| crystal | space group | system | theory | remark | result | measured |
|---|---|---|---|---|---|---|
| intermetallic La$_2$ScHf | Pmm2 | - | DFT-PBE | - | DOS within ~0.2 eV of E$_F$ 1.590 states/eV per atom; ⟨v$_F$⟩ 1.981 10⁵ m/s | - |
| intermetallic TaZn$_2$ | Cmmm | - | DFT-PBEsol | - | DOS within ~0.2 eV of E$_F$ 0.293 states/eV per atom | - |
| A15 trivanadium silicide | - | biaxially strained by +3% in the (001) plane | DFT-PBEsol | - | DOS within ~0.2 eV of E$_F$ 1.257 states/eV per atom; E$_{strain}$ 17.89 meV per atom; mean in-plane stress σ$_∥$ (positive = tensile) 9.041 GPa | - |
| Fe6GaSn | P-6m2 | at 5 GPa | DFT-PBE | - | DOS within ~0.2 eV of E$_F$ 0.561 states/eV per atom; spin polarization near the Fermi level -26.92 %; maximum atom-resolved spin moment 2.208 Bohr magnetons | - |
| indium aluminum carbide InAl$_3$C$_3$ | P$\bar{6}$m2 | - | PW91 | - | DOS within ~0.2 eV of E$_F$ 0.252 states/eV per atom | - |
| Ni$_4$GeSi$_3$ | R3 | biaxially strained by -3% in the (10$\bar{1}$0) plane | DFT-PBE | - | DOS within ~0.2 eV of E$_F$ 0.373 states/eV per atom; E$_{strain}$ 14.87 meV per atom; mean in-plane stress σ$_∥$ (positive = tensile) -6.053 GPa | - |
| NbN | Fm-3m | - | DFT-r2SCAN | doubtful | DOS within ~0.2 eV of E$_F$ 0.420 states/eV per atom | - |
| NbPBr | P-6m2 | - | DFT-PBE | doubtful | DOS within ~0.2 eV of E$_F$ 0.396 states/eV per atom | - |
| zirconium titanium silicide ZrTiSi$_2$ | Pmn2$_1$ | +3% [100] uniaxial strain | DFT (LDA) | - | DOS within ~0.2 eV of E$_F$ 0.305 states/eV per atom | - |
| cobalt nickel silicide Co$_2$NiSi$_6$ | I4/mmm | +1% [110] uniaxial strain | DFT-r2SCAN | - | DOS within ~0.2 eV of E$_F$ 0.235 states/eV per atom | - |
| intermetallic MgNb$_3$ | Pm$\bar{3}$n | biaxially strained by -1% in the (001) plane | DFT-PBEsol | - | DOS within ~0.2 eV of E$_F$ 1.394 states/eV per atom; E$_{strain}$ 0.494 meV per atom; mean in-plane stress σ$_∥$ (positive = tensile) -0.746 GPa | - |
| Ga$_2$PSb | P3m1 | - | DFT-PBE | - | DOS within ~0.2 eV of E$_F$ 0.059 states/eV per atom | - |
| ZnRuPBi | R3m | cell parameters taken from CdRuPBi | DFT-r2SCAN | - | DOS within ~0.2 eV of E$_F$ 0.652 states/eV per atom; ⟨v$_F$⟩ 4.570 10⁵ m/s | - |
| tin zinc sulfide SnZn$_3$S$_4$ | P4/mmm | - | WC | - | DOS within ~0.2 eV of E$_F$ 0.167 states/eV per atom | - |
| chromium mononitride | P$\bar{6}$m2 | cell parameters taken from WN | r²SCAN+rVV10 | - | DOS within ~0.2 eV of E$_F$ 0.779 states/eV per atom; ⟨v$_F$⟩ 2.137 10⁵ m/s; spin polarization near the Fermi level 88.79 %; maximum atom-resolved spin moment 1.347 Bohr magnetons | unstrained CrN (orthorhombic antiferromagnetic, Pnma): ordered moment = 2.36 μB (for Cr, neutron diffraction) |
| scandium monophosphide | Fm$\bar{3}$m | at 16 GPa | DFT-PBE | - | DOS within ~0.2 eV of E$_F$ 0.131 states/eV per atom | - |
| Au$_4$Pb$_2$P$_3$Sb | Cm | +1% [100] uniaxial strain | DFT-PBE | - | DOS within ~0.2 eV of E$_F$ 0.335 states/eV per atom | - |
| intermetallic FeCo$_2$Pd | P4mm | - | DFT-PBE | - | DOS within ~0.2 eV of E$_F$ 0.865 states/eV per atom; ⟨v$_F$⟩ 3.342 10⁵ m/s; spin polarization near the Fermi level -62.37 %; maximum atom-resolved spin moment 2.805 Bohr magnetons | - |
| α-Zr | P63/mmc | - | vdW-DF | - | DOS within ~0.2 eV of E$_F$ 1.040 states/eV per atom; ⟨v$_F$⟩ 3.237 10⁵ m/s | - |
| tantalum niobium nitride TaNbN$_2$ | C2/m | - | DFT-PBE | - | DOS within ~0.2 eV of E$_F$ 0.190 states/eV per atom | - |
| Pb2TiMnO6 | P4/mmm | - | DFT-r2SCAN | - | DOS within ~0.2 eV of E$_F$ 0.138 states/eV per atom; spin polarization near the Fermi level 69.60 %; maximum atom-resolved spin moment 2.886 Bohr magnetons | - |
| rock-salt indium(III) arsenide | - | - | DFT-PBEsol | - | DOS within ~0.2 eV of E$_F$ 0.564 states/eV per atom; ⟨v$_F$⟩ 8.425 10⁵ m/s; Voigt–Reuss–Hill shear modulus 27.98 GPa; aggregate Young's modulus Y (VRH) 74.29 GPa; relative energy vs. the wurtzite polymorph 132.4 meV per atom | InAs (F-43m): shear modulus = 29.5 GPa (isotropic average of measured elastic constants), Young's modulus = 74 GPa |
| rock-salt silver monofluoride | - | - | PBE+SOC | doubtful | DOS within ~0.2 eV of E$_F$ 0.191 states/eV per atom | - |
| intermetallic Ni$_2$Cu$_5$ | C2/m | biaxially strained by -1% in the (001) plane | DFT-PBE | - | DOS within ~0.2 eV of E$_F$ 0.589 states/eV per atom; E$_{strain}$ 1.765 meV per atom; mean in-plane stress σ$_∥$ (positive = tensile) -2.307 GPa | - |